Simulation summary

rhombohedral Ti2Al3Pt3 intermetallic [R-3m] (2/2 SL) was studied in HSE06, where its heat of formation equals -0.81 eV/atom.
Within PBEsol, tetragonal CrInFBr2 [P4/mmm] is found to have an elastic stiffness coefficient c13 of 24.79 GPa, an elastic stiffness coefficient c33 of 137.9 GPa, an elastic stiffness coefficient c44 of 16.94 GPa, a largest on-site spin moment of 3.422 Bohr magnetons, a νH of 0.303 and a polycrystalline longitudinal sound velocity of 3.863 km s⁻¹.
Within HSE06+D3, an ultrathin sheet of LaFI2 (bilayer, 0° twist, I atop La) is found to have an ionisation energy of 7.16 eV.
Within r2SCAN, Cr3Co [Pm-3n] is found to have a heat of formation of 0.29 eV/atom.
Within r²SCAN+rVV10, tetragonal IrRuLaAsSi [P4mm] (1/1 SL) is found to have a calculated electronic band gap of 0.00 eV.
Experiment gives PdCu3 (Fm-3m) a band gap of 0 eV (a metal, no gap). tetragonal PdCu3 intermetallic [I4/mmm] was studied in HSE03+SOC, where its calculated electronic band gap equals 0.00 eV.
Within HSE06, HfTiGe2O8 [I-4] (1 + 1 superlattice) is found to have a calculated electronic band gap of 4.31 eV.
Within r²SCAN-L, tetragonal TiFe2Ga intermetallic [P4/mmm] is found to have a magnetic moment per atom of 0.11 μB per atom.
Within HSE06, orthorhombic Mg2SrAsP [Cmme] (2/2 SL) is found to have a mass density of 3.432 g/cm3, a ⟨dNN⟩ of 2.765 Å, an a-axis lattice constant of 5.935 Å, a unit cell dimension b of 13.31 Å, a c-axis lattice parameter of 11.86 Å and an average nearest-neighbor distance around P (CN = 4) of 2.580 Å.
Within HSE06, HoOH [F-43m] is found to have a magnetic moment per atom of 1.33 μB per atom.
Within evGW0@PBEsol, hexagonal BiInO3 (bismuth indium oxide) [P6_3/mmc] is found to have a calculated electronic band gap of 1.89 eV.
Within r2SCAN, orthorhombic Rb4CuAgP2 (rubidium copper silver phosphide) [Amm2] (2/2 SL) is found to have a heat of formation of -0.40 eV/atom.
tetragonal MoWCo8Pt2 intermetallic [P-4m2] (1/1 SL) was studied in PBEsol, where its heat of formation equals -0.05 eV/atom.
Within LMBJ, tetragonal SnGeSi6 [I-4] (1/1 SL) is found to have a CBM effective mass of 0.30 m_0.
Within HISS, BaPtInGe2 [I4mm] is found to have a D(E) averaged from about 0.4 eV below to about 0.4 eV above EF of 0.263 states/eV per atom.
In the lab, NbCd3 (Pm-3m) shows a volume of 18.72 Å³/atom (diffraction). Within r2SCAN, cubic NbCd3 intermetallic [Pm-3m] is found to have a volume of 19.5 Å³ per atom.
Within HSE06, Sc2CuAl3 [P3m1] is found to have a D(E) averaged from about 0.4 eV below to about 0.4 eV above EF of 0.447 states/eV per atom.
NaAgCd2In2S6 [Pc] (2 + 2 superlattice) was studied in HSE06, where its volume equals 25.7 Å³ per atom.
trigonal Ti6AlSn intermetallic [P-3m1] (2/2 SL) was studied in r2SCAN, where its D(E) averaged from about 0.4 eV below to about 0.4 eV above EF equals 0.971 states/eV per atom.
Within TM, Y2PdAg [Fm-3m] is found to have a calculated electronic band gap of 0.00 eV.
Within PBEsol, Hf2Ti2In [Pmmn] (2 + 2 superlattice) is found to have a D(E) averaged from about 0.4 eV below to about 0.4 eV above EF of 1.182 states/eV per atom.
Within r2SCAN, orthorhombic InCuSeS [Pmm2] (3/3 SL) is found to have a mass density of 5.261 g/cm3, a ⟨dNN⟩ of 2.387 Å, an a-axis lattice constant of 4.020 Å, a unit cell dimension b of 12.10 Å, a c-axis lattice parameter of 5.632 Å and an average nearest-neighbor distance around S (CN = 4) of 2.412 Å.
orthorhombic MnFeCo2Si2 (manganese iron cobalt silicide) [Pmc2_1] (1/1 SL) was studied in rVV10, where its magnetic moment per atom equals 0.88 μB per atom.
rhombohedral Zn2HfSnO6 (zinc hafnium tin oxide) [R3] (1/1 SL) was studied in MS-B86bl (remark: doubtful: it includes the strain energy of another functional's geometry), where its heat of formation equals -1.95 eV/atom.